Calculated properties

Crystal & Symmetry & Case & Functional & Remark & Result & measured \\
\hline
macedonite (PTO) & - & uniaxially strained by +1.6% along [110] & DFT-PBE & doubtful: it relaxed to a cell whose proportions differ from the given one's by over 8% & minimum optical phonon frequency ω$_{min}$ at the Γ point (imaginary modes negative) 96.17 cm-1 & - \\
Ga$_{7}$AlN$_{8}$ & Cm & - & DFT (LDA) & doubtful: it includes the strain energy of another functional's geometry & E$_{f}$ -0.93 eV atom⁻¹ & - \\
GeInSb3S7 & P3m1 & on the lattice of GeBiSb3S7 & optB86b-vdW & - & CBM effective mass 0.24 m_0 & - \\
InBiSb$_{4}$Se$_{6}$Te$_{3}$ & - & ultrathin sheet, biaxial in-plane strain ε = +2.4% & DFT-PBE & - & directionally averaged hole effective mass (harmonic mean) 0.668 m_0 & - \\
In$_{5}$AlAs$_{6}$ & Cm & - & DFT-r2SCAN & - & CBM effective mass 0.03 m_0 & - \\
Mo$_{2}$Se$_{3}$S & - & ultrathin sheet & GFN1-xTB (tight binding) & - & minimum optical phonon frequency ω$_{min}$ at the Γ point (imaginary modes negative) 92.14 cm-1 & - \\
wurtzite gallium nitride & P6$_{3}$mc & - & HSE06@PBE & - & computed band gap 3.20 eV & band gap = 3.4 eV (hexagonal) \\
Cu$_{2}$GaAlS$_{4}$ & I-4 & (001)-plane biaxial strain: +0.75% & vdW-DF2 & - & directionally averaged hole effective mass (harmonic mean) 0.544 m_0; total energy per atom referenced to zero strain 0.591 meV/atom; ⟨σ$_{∥}$⟩ (tension positive) 0.600 GPa & - \\
Hf3WCN3 & P4mm & - & DFT-r2SCAN & - & average volume per atom 11.4 Å3/atom & - \\
rhombohedral BTO & - & uniaxially strained by -2% along [0001] & rigid-ion Morse (force field) & doubtful & average volume per atom 12.7 Å3/atom & unstrained BaTiO3 (R3m): volume = 12.84 Å³/atom (diffraction) \\
LaYN2 & P4/mmm & - & MACE-MPA-0 (machine-learned potential) & without LO-TO splitting & highest Γ-point phonon frequency 349 cm-1 & - \\
Hf$_{5}$ZrN$_{6}$ & P2/m & +2% equibiaxial strain in (001), other strain components zero & PET-OMat-S (machine-learned potential) & - & total energy per atom referenced to zero strain 15.89 meV/atom; ⟨σ$_{∥}$⟩ (tension positive) 10.39 GPa & - \\
In$_{2}$Ga$_{2}$SeTe$_{3}$ & Fmm2 & (100)-plane biaxial strain: +3% & DFT-PBE & - & directionally averaged hole effective mass (harmonic mean) 0.400 m_0; total energy per atom referenced to zero strain 5.174 meV/atom; ⟨σ$_{∥}$⟩ (tension positive) 0.836 GPa & - \\
Ge$_{2}$SbGaSe$_{5}$ & P3m1 & - & DFT (LDA) & without LO-TO splitting & highest Γ-point phonon frequency 219 cm-1 & - \\
MoVS$_{3}$Se & P3m1 & - & PBE+D3(BJ) & - & DOS near E$_{F}$ (about ±0.2 eV) 0.353 states/eV per atom; spin polarization near E$_{F}$ -43.60 %; maximum spin magnetic moment on a single atom 0.681 Bohr magnetons & - \\
LiGaSTe & Aem2 & - & DFT-PBE & - & average volume per atom 25.9 Å3/atom & - \\
GeVN2F2 & Pm & - & DFT-PBEsol & - & crystal density 4.530 g/cc; average nearest-neighbor distance ⟨d$_{NN}$⟩ 1.911 Å; cell length a 4.748 Å; lattice parameter b 2.894 Å; unit cell dimension c 5.099 Å; β (conventional cell) 97.28 deg & - \\
CsPbSnI5 & Fmmm & - & MACE-MPA-0 (machine-learned potential) & - & average volume per atom 44.8 Å3/atom & - \\
ZnIn2Se4 & I-4 & +1% biaxial strain in the (001) plane & DFT-PBE & - & strain perpendicular to the (001) plane -0.962 % & - \\
LAO & Imma & (001)-plane biaxial strain: -3% & HSE06@PBE & - & computed minimum direct band gap 5.319 eV & unstrained LaAlO3 (perovskite, R-3c): band gap = 5.6 eV \\
ScIn2AlO6 & R3 & +1% uniaxial strain along [0001] & RPBE & - & CBM effective mass 0.34 m_0 & - \\
Ti3MoRuCo & P4mm & - & DFT (LDA) & - & DOS near E$_{F}$ (about ±0.2 eV) 0.803 states/eV per atom; maximum spin magnetic moment on a single atom 0.000 Bohr magnetons & - \\
In3Cu5O4 & Cm & at 3 GPa & DFT-PBE & doubtful & DOS near E$_{F}$ (about ±0.4 eV) 0.191 states/eV per atom & - \\
C54-titanium disilicide & - & (010)-plane biaxial strain: -2.4% & DFT-r2SCAN & - & total DOS at the Fermi energy 0.342 states/eV per atom & - \\
B1 indium nitride & - & constrained to the HfN lattice & SevenNet-0 (machine-learned potential) & without LO-TO splitting & highest Γ-point phonon frequency 375 cm-1 & InN (F-43m): highest zone-centre phonon = 457 cm⁻¹ (film, Raman scattering) \\
GeSi$_{5}$ & P3m1 & - & GFN1-xTB (tight binding) & - & bulk modulus B 83 GPa & - \\
gallium telluride & - & ultrathin sheet, biaxial in-plane strain ε = +3% & DFT-r2SCAN & without LO-TO splitting & highest Γ-point phonon frequency 281 cm-1 & - \\
In$_{4}$S$_{5}$Se & C2 & (010)-plane biaxial strain: +1.6% & SevenNet-0+D3(BJ) (machine-learned potential) & - & average volume per atom 23.0 Å3/atom & - \\
Ga$_{2}$TeSe & P-6m2 & 30% unlike-species pairs, P-6m2 ordering & PET-OMAD-S+D3(BJ) (machine-learned potential) & - & average volume per atom 25.3 Å3/atom & - \\
SrMnBi2 & I-4m2 & +1.5% uniaxial strain along [110] & DFT-r2SCAN & doubtful: the gap is so narrow that the bands may be crossed or inverted & computed minimum direct band gap 0.423 eV & - \\
MnTe & Fm-3m & +1.5% biaxial strain in the (111) plane, other dimensions held & RPBE & not the ground state & net spin moment 2.42 μB per atom & - \\
TiWRuCu & P4mm & - & DFT-PBE & - & average volume per atom 14.6 Å3/atom & - \\